When BiOBr (P4/nmm) is measured, the volume is 20.64 Å³/atom (diffraction). According to HSE06, matlockite-type BiOBr has a mean atomic volume of 22.9 Å³/atom.
In the lab, BN (F-43m) shows a formation enthalpy of -266.1 kJ/mol (cubic (c-BN), 298 K). At the SCAN level, zinc-blende BN shows a formation enthalpy of -1.36 eV atom⁻¹.
As measured, Y3Al5O12 (Ia-3d) has a C44 of 115 GPa (ultrasonic velocities). According to r2SCANh, YAG (Y3Al5O12) [Ia-3d] has an elastic tensor component C33 of 344 GPa, an elastic tensor component C44 of 117 GPa and an elastic tensor component C66 of 117 GPa.
Experimentally, CuFeO2 (R-3m) has a = 3.034, c = 17.169 Å (powder, X-ray diffraction). At the B3LYP level, delafossite CuFeO2 [R-3m, No. 166] shows an a of 3.081 Å and a unit-cell edge length c of 17.203 Å.
According to BLYP, marcasite-type FeSe2 [Pnnm, No. 58] has a magnetic moment per atom of 0.00 Bohr magnetons per atom.
According to HSE06, colquiriite LiCaAlF6 has an elastic tensor component C33 of 110 GPa, an elastic tensor component C44 of 49.9 GPa and an elastic tensor component C66 of 38.2 GPa.
In experiments on Ga2O3 (C2/m), the static permittivity is 10 (β, monoclinic). At the BLYP level, β-Ga2O3 [C2/m, No. 12] shows a static k value of 12.6.
As measured, YAl3 (P63/mmc) has a = 6.276, c = 4.582 Å (Ni3Sn type, single crystal, X-ray diffraction). At the vdW-DF3-opt2 level, D019 YAl3 [P6_3/mmc, No. 194] shows an a of 6.283 Å and a unit-cell edge length c of 4.557 Å.
As measured, GaAs (F-43m) has a volume of 22.59 Å³/atom (diffraction). According to PET-OMATPES (a learned potential that was trained on r2SCAN), at its own relaxed structure and not DFT's, GaAs has a mean atomic volume of 22.8 Å³/atom.
According to BEEF-vdW, RbAuI3 [C2/m] has a theoretical Eg (direct) of 0.93 eV.
Experiment gives Tm2ZnS4 (Pnma) a band gap of 3.6 eV (olivine type). At the DD-r2SCANH level, olivine-type Tm2ZnS4 (on the r2SCAN structure) (remark: 4f levels left out) shows a theoretical Eg of 3.89 eV.
When IrSi (Pnma) is measured, a = 5.546 Å (powder, on the paper's own axes). At the r2SCAN+D3 level, MnP-type IrSi [Pnma, No. 62] shows an a of 5.527 Å, a b lattice parameter of 3.223 Å and a unit-cell edge length c of 6.256 Å.